DFT results

r2SCAN gives EuCuP (P6₃/mmc, no. 194) a largest local moment of 6.79 μB, a magnetisation μ_0M of 1.40 T, an abs(P(E_F)) of 96 % and an energy change from FM to the most stable non-FM ordering of 37 meV per magnetic atom.
r2SCAN gives Li₄CdIrO₆ (C2, no. 5) a largest local moment of 1.17 μB, a magnetisation μ_0M of 0.00 T and an energy change from FM to the most stable non-FM ordering of -42 meV per magnetic atom.
r2SCAN predicts that CaOsRh₂B₂ (Cmmm, no. 65) (remark: the magnetic order is undecided) has a largest local moment of 0.14 μB, a magnetisation μ_0M of 0.00 T, an abs(P(E_F)) of 0.0 % and an energy change from FM to the most stable non-FM ordering of -1 meV per magnetic atom.
r2SCAN gives ZrVGe (I4/mmm, no. 139) a largest local moment of 1.26 μB, a magnetisation μ_0M of 0.00 T, an abs(P(E_F)) of 0.0 % and an energy change from FM to the most stable non-FM ordering of -48.9 meV per magnetic atom.
r2SCAN gives Cr₂OsN₄ (Fd3̄m, no. 227) a largest local moment of 2.22 μB, a magnetisation μ_0M of 0.00 T, an abs(P(E_F)) of 0.0 % and an energy change from FM to the most stable non-FM ordering of -121 meV per magnetic atom.
PBE predicts that TiMnCo₂Sb₂ (P4̄m2, no. 115) has a largest local moment of 3.33 μB, a magnetisation μ_0M of 0.35 T, an abs(P(E_F)) of 100 % and an energy change from FM to the most stable non-FM ordering of 8 meV per magnetic atom.
r2SCAN gives FePt₂Zn (I4/mmm, no. 139) a largest local moment of 3.44 μB, a magnetisation μ_0M of 0.82 T, an abs(P(E_F)) of 7 % and an energy change from FM to the most stable non-FM ordering of 101 meV per magnetic atom.
r²SCAN+U gives Ag₃Ti₂F₁₄ (P1̄, no. 2) (remark: the magnetic order is undecided) a largest local moment of 0.48 μB and a magnetisation μ_0M of 0.03 T.
r2SCAN predicts that W3MnB4 (Amm2) has a largest local moment of 2.57 μB, a magnetisation μ_0M of 0.35 T, an abs(P(E_F)) of 5 % and an energy change from FM to the most stable non-FM ordering of 1 meV per magnetic atom.
r²SCAN+rVV10 predicts that LiMg5NiMnO8 (Immm) has a largest local moment of 3.34 μB, a magnetisation μ_0M of 0.00 T and an energy change from FM to the most stable non-FM ordering of -59 meV per magnetic atom.
r²SCAN+rVV10 gives CrBrCl₂ (C2/m, no. 12) (remark: the magnetic order is undecided) a largest local moment of 2.72 μB, a magnetisation μ_0M of 0.37 T and an energy change from FM to the most stable non-FM ordering of 0.0 meV per magnetic atom.
r2SCAN gives PtVO4 (I41md) a largest local moment of 0.84 μB, a magnetisation μ_0M of 0.00 T and an energy change from FM to the most stable non-FM ordering of -6 meV per magnetic atom.
r2SCAN gives Eu2BN2Br (R-3m) (remark: the magnetic order is undecided) a largest local moment of 6.70 μB, a magnetisation μ_0M of 1.31 T and an energy change from FM to the most stable non-FM ordering of 0.0 meV per magnetic atom.
r²SCAN+rVV10 gives LiMnP (P4/nmm, no. 129) a largest local moment of 3.64 μB and a magnetisation μ_0M of 0.96 T.
r²SCAN+rVV10 predicts that K₂CuIO₆ (Fm3̄m, no. 225) has a largest local moment of 0.86 μB, a magnetisation μ_0M of 0.19 T, an abs(P(E_F)) of 100 % and an energy change from FM to the most stable non-FM ordering of 95 meV per magnetic atom.
r²SCAN+U gives lead cobalt tungstate (C2/m, no. 12) a largest local moment of 2.64 μB, a magnetisation μ_0M of 0.00 T and an energy change from FM to the most stable non-FM ordering of -7 meV per magnetic atom.
r2SCAN gives BaFe₂Se₂S₂ (Cm, no. 8) a largest local moment of 3.19 μB and a magnetisation μ_0M of 0.00 T.
PBE gives vanadium(III) oxyfluoride (P2₁3, no. 198) a largest local moment of 1.56 μB, a magnetisation μ_0M of 0.77 T, an abs(P(E_F)) of 100 % and an energy change from FM to the most stable non-FM ordering of 105 meV per magnetic atom.
r²SCAN+U predicts that PmNiO3 (Pnma) (remark: 4f moments left out) has a largest local moment of 1.44 μB, a magnetisation μ_0M of 0.21 T and an energy change from FM to the most stable non-FM ordering of 36 meV per magnetic atom.
r²SCAN+rVV10 predicts that CoCl2 (P42/nmc) has a largest local moment of 2.45 μB, a magnetisation μ_0M of 0.00 T and an energy change from FM to the most stable non-FM ordering of -42 meV per magnetic atom. Measurements on CoCl2 (rhombohedral, R-3m) find an ordered moment of 3.1 μB (for Co, neutron diffraction).
r2SCAN predicts that NaOsF₆ (Fm3̄m, no. 225) has a largest local moment of 1.41 μB, a magnetisation μ_0M of 0.00 T and an energy change from FM to the most stable non-FM ordering of -2 meV per magnetic atom.
r²SCAN+U+rVV10 gives Tl₂CoI₄ (P2₁/m, no. 11) a largest local moment of 2.57 μB, a magnetisation μ_0M of 0.00 T and an energy change from FM to the most stable non-FM ordering of -3 meV per magnetic atom.
r²SCAN+U gives Li₄Mo₅F₁₉ (C2/m, no. 12) (remark: the magnetic order is undecided) a largest local moment of 1.74 μB, a magnetisation μ_0M of 0.00 T and an energy change from FM to the most stable non-FM ordering of -5 meV per magnetic atom.
r²SCAN+U gives Ba₃SrCo₄O₁₂ (Pmm2, no. 25) (remark: the magnetic order is undecided) a largest local moment of 0.97 μB, a magnetisation μ_0M of 0.00 T and an energy change from FM to the most stable non-FM ordering of 0.0 meV per magnetic atom.
r²SCAN+U gives Sr₂MnFeO₆ (Cc, no. 9) a largest local moment of 3.27 μB, a magnetisation μ_0M of 0.00 T and an energy change from FM to the most stable non-FM ordering of -19 meV per magnetic atom.
r2SCAN gives FeNiRh₃Sn (I4/mmm, no. 139) a largest local moment of 3.43 μB, a magnetisation μ_0M of 0.80 T, an abs(P(E_F)) of 81 % and an energy change from FM to the most stable non-FM ordering of 1 meV per magnetic atom.
r²SCAN+U predicts that Y₂Mn₃O₆ (C2/m, no. 12) (remark: the magnetic order is undecided) has a largest local moment of 4.16 μB, a magnetisation μ_0M of 0.00 T and an energy change from FM to the most stable non-FM ordering of -35 meV per magnetic atom.
r2SCAN predicts that Co₉In₂Ga₈ (P4/mmm, no. 123) has a largest local moment of 0.74 μB, a magnetisation μ_0M of 0.01 T and an abs(P(E_F)) of 3 %.
r²SCAN+U predicts that Fe₄O₅ (C2/m, no. 12) has a largest local moment of 3.81 μB, a magnetisation μ_0M of 0.00 T and an energy change from FM to the most stable non-FM ordering of -116 meV per magnetic atom.
r2SCAN gives Cr₂AsO₆ (P4₂/mnm, no. 136) a largest local moment of 2.10 μB, a magnetisation μ_0M of 0.69 T, an abs(P(E_F)) of 100 % and an energy change from FM to the most stable non-FM ordering of 17 meV per magnetic atom.
r2SCAN predicts that rubidium ferrite (Pna2₁, no. 33) has a largest local moment of 3.48 μB, a magnetisation μ_0M of 0.00 T and an energy change from FM to the most stable non-FM ordering of -476 meV per magnetic atom. In the lab, RbFeO2 (Pbca) shows an ordered moment of 3.925 μB (for Fe, neutron powder diffraction).
PBE gives NaGd₂ScS₅ (Cmcm, no. 63) a largest local moment of 6.86 μB, a magnetisation μ_0M of 0.00 T and an energy change from FM to the most stable non-FM ordering of -2.8 meV per magnetic atom.